DFT results

Crystal; Space group; Theory; Volume [Å³/atom]; experimental value
YSc3AlN5; Imm2, #44; DFT-HSE06; 11; -
CaGeO3 perovskite; Pnma, #62; rigid-ion Morse (force field); 10; volume = 10.32 Å³/atom (diffraction)
CaMg2Cu2; P-1, #2; BEEF-vdW; 22; -
CaCrO4; Imma, #74; DFT-r2SCAN; 14; CaCrO4 (I41/amd): volume = 13.89 Å³/atom (diffraction)
Sc4AsPSb2; P4/mmm, #123; HISS; 22; -
K2CdGeSe4; I-4, #82; PET-OMat-S (machine-learned potential); 32; -
rhombohedral NaNbO3; R3c, #161; DFT-r2SCAN; 12; volume = 11.93 Å³/atom (84 K, diffraction)
CdGeAsP; I212121; DFT-r2SCAN; 24; -
TiMo; Pmmn, #59; DFT-r2SCAN; 16; -
CuAg4Al4; I4/mmm, #139; DFT-r2SCAN; 16; -
NaOsO3; Pnma; MACE-MPA-0 (machine-learned potential); 11; -
hexagonal Be3N2; -; DFT-HSE06; 7; Be3N2 (Ia-3): volume = 6.75 Å³/atom (diffraction)
BaO6Br2; C2/c, #15; r2SCAN+rVV10; 17; volume = 17.99 Å³/atom (diffraction)
CsCdTlCl6; P312; r2SCAN+D3(BJ)-ATM; 34; -
La6AlTe2; P-62m, #189; DFT-r2SCAN; 33; -
Pt5Cu; C2/m, #12; DFT-r2SCAN; 15; -